PET-MAD-S 1.6 (machine-learned potential) predicts that MgNOSc (Pbcm) (at 6 GPa) has a volume of 12 Å3/atom. PBEsol gives Co₄GeLa₂Sb₃ (P4̄m2) a volume of 19 Å3/atom. SevenNet-l3i5 (machine-learned potential) gives GaSb₂Se (C2/m) (started as P-1) (remark: doubtful: it relaxed to a cell whose proportions differ from the given one's by over 8%) a volume of 34 Å3/atom. r2SCAN predicts that PtCuO2 (P2/m) has a volume of 12 Å3/atom. r2SCAN+D3(BJ) gives TaW2S2Se4 (P3m1) (at 1 GPa) a volume of 20 Å3/atom. Experiment gives Al2CaO4 (P21/c) a volume of 12.73 Å³/atom (diffraction). SevenNet-l3i5+D3(BJ) (machine-learned potential) predicts that Al₂CaO₄ (P2₁/m) has a volume of 10 Å3/atom. PBEsol predicts that Ni₆PdPt₂Ru₃ (Pmm2) has a volume of 12 Å3/atom. PET-OMAD-S (machine-learned potential) predicts that Cd₃S₂Te (Immm) has a volume of 22 Å3/atom. r2SCAN gives Mg₂Rh₄Si₃SnY₂ (C2/m) (P-1 order with 46% unlike pairs) a volume of 18 Å3/atom. r2SCAN0 predicts that BeMgTe₄Zn₂ (P3m1) has a volume of 28 Å3/atom. r2SCAN gives CuO₆Sn₂Zn (R3) a volume of 11 Å3/atom. In the lab, GaSe (P63/mmc) shows a volume of 24.13 Å³/atom (diffraction). r2SCAN+D3(BJ) predicts that GaSe (Fm3̄m) has a volume of 20 Å3/atom.